Simulation summary

[DD-RSH-CAM] 2H-ScCuO2 (P63/mmc): calculated widest DOS gap near the Fermi level E_F = 4.647 eV, calculated energy separation between the highest filled and lowest empty states = 4.647 eV; vs experimental value: ScCuO2 (3-layer polytype, R-3m): optical gap 3.88 eV (powder, UV-vis absorption spectra)
[DFT (r2SCAN)] PdTeO₃ (P2₁/m), S-for-O substitution (3-fold site), 1 in 18: calculated widest DOS gap near the Fermi level E_F = 0.969 eV, calculated energy separation between the highest filled and lowest empty states = 0.969 eV